DFT results

Q: What does DFT-HSE06 give for Cu3MnS4 (space group P-43m)?
A: The calculated least direct gap is 0.82 eV.

Q: What does DFT-r2SCAN give for the (101̄0) surface of hexagonal TiPd₃ (space group P6₃/mmc)?
A: The work function is 4.85 eV.

Q: What does DFT-HSE06 give for NaLi3F4 (space group Pm-3m)?
A: The calculated least direct gap is 10.29 eV.

Task: estimate the DFT-HSE06 result for cubic Tb₂CdS₄ (space group Fd3̄m) (remark: 4f levels left out).
Answer: calculated least direct gap 1.99 eV and calculated band gap with spin-orbit coupling 1.95 eV

Task: estimate the evGW0 from r²SCAN result for Ge2SiO6 (space group P42/mnm).
Answer: least direct gap by evGW0 5.97 eV

Task: estimate the DFT-r2SCAN result for the (001) surface of triclinic MnFe₄Ga (space group P1̄).
Answer: surface energy 1.97 J/m²

Task: estimate the DFT-r2SCAN result for triclinic Mg₅Sb₄O₁₅ (space group P1).
Answer: magnetic moment 0.00 μB per atom

Task: estimate the DFT-r2SCAN result for interstitial H (Hᵢ) in trigonal MgMn₂P₂ (space group P3̄m1).
Answer: binding energy of one added H atom -0.83 eV, volume that one added H atom takes up 1.0 Å³ and change of the cell's net moment with one H atom added 1 μB

Q: What does DFT-r2SCAN give for trigonal Mg₂SnGe₅Se₁₂ (space group P312)?
A: The formation energy is -0.52 eV per atom.

Q: What does DFT-r2SCAN give for the (110) surface of AgScCl4 (space group Cmmm)?
A: The surface energy is 0.15 J/m².

Task: estimate the DFT-r2SCAN result for interstitial Cu (Cuᵢ) in monoclinic LiVMoO₆ (space group Cm).
Answer: binding energy of one added Cu atom -0.42 eV, volume that one added Cu atom takes up -0.8 Å³ and change of the cell's net moment with one Cu atom added 1 μB

Task: estimate the DFT-r2SCAN result for Lu15Co16Ni17 (space group F-43m).
Answer: formation energy -0.30 eV per atom

Task: estimate the DFT-r2SCAN result for TaV2C2 (space group R-3m).
Answer: density 9.21 g/cm³, energy above competing phases 66 meV/atom, cohesive energy 7.10 eV/atom and states at Fermi level 0.49 per eV per atom

Q: What does r²SCAN+U give for the (120) surface of monoclinic GeMoO₄ (space group P2/c)?
A: The surface energy is 1.37 J/m².

Task: estimate the r²SCAN+U result for the (10-2) surface of CuGeO3 (space group P21/c).
Answer: surface energy 0.68 J/m²

Q: What does r²SCAN+rVV10 give for ZnGaS2Cl (space group P-3m1)?
A: The magnetic moment is 0.00 μB per atom.

Task: estimate the DFT-r2SCAN result for interstitial H in Ir12Zn7Al4Si (space group P-3m1).
Answer: binding energy of one added H atom -0.60 eV, volume that one added H atom takes up 4.0 Å³ and change of the cell's net moment with one H atom added 0.00 μB

Q: What does DFT-r2SCAN give for monoclinic SnTaO₃ (space group C2)?
A: The formation energy is -2.36 eV per atom.

Task: estimate the HSE06 with spin-orbit coupling result for Ag2ZnGeSe4 (space group I-42m).
Answer: calculated band gap 0.72 eV

Q: What does r²SCAN+rVV10 give for RbSnBi (space group P63mc)?
A: The shear modulus is 13 GPa and the Young's modulus is 33 GPa.

Task: estimate the DFT-r2SCAN result for MgSiF6 (space group Fm-3m).
Answer: volume 12.2 Å³ per atom

Task: estimate the r²SCAN+rVV10 result for the (0001) surface of Tl2O (space group P-3m1).
Answer: surface energy 0.19 J/m²

Q: What does r²SCAN+rVV10 give for Sb2Te2S (space group R-3m)?
A: The volume is 30.1 Å³ per atom.

Q: What does DFT-r2SCAN give for orthorhombic Ca₂ZnO₃ (space group Cmc2₁)?
A: The volume is 14.7 Å³ per atom.

Task: estimate the DFT-r2SCAN result for the (110) surface of orthorhombic GaVO₄ (space group C222₁) (on: cation).
Answer: adsorption energy of H2O on a metal or metalloid ion -1.24 eV, adsorption energy of NH3 on a metal or metalloid ion -1.77 eV and adsorption energy of H2O on a metal or metalloid ion less that of NH3 0.53 eV

Task: estimate the r²SCANh result for triclinic Li₁₁AuZr₄Nb₄Te₈O₄₈ (space group P1).
Answer: calculated band gap 2.44 eV

Q: What does DFT-r2SCAN give for cubic NaTcO₃ (space group Pn3̄)?
A: The magnetic moment is 0.00 μB per atom.

Task: estimate the a search for surface states (r²SCAN) result for orthorhombic ordered BeTe₀.₂₅S₀.₇₅ (space group Pmn2₁) (face: (1 0 0)).
Answer: calculated part of the gap that surface states fill 0.18 eV, calculated reach of filled surface states into the gap 0.00 eV and calculated reach of empty surface states into the gap 0.18 eV

Task: estimate the DFT-r2SCAN result for AgInZrSe2S2 (space group Imma).
Answer: volume 24.2 Å³ per atom

Q: What does DFT-r2SCAN give for LaNiRhGa2 (space group P4/nmm)?
A: The volume is 17.9 Å³ per atom.

When MgSi2B12 (Pnma) is measured, the volume is 9.35 Å³/atom (diffraction).
Task: estimate the DFT-r2SCAN result for orthorhombic MgSi₂B₁₂ (space group Pbcm).
Answer: volume 9.4 Å³ per atom

Task: estimate the DFT-r2SCAN result for hexagonal Ni₄As₃P₂ (space group P6̄m2).
Answer: density 6.71 g/cm³, energy above competing phases 102 meV/atom, cohesive energy 4.07 eV/atom and states at Fermi level 0.44 per eV per atom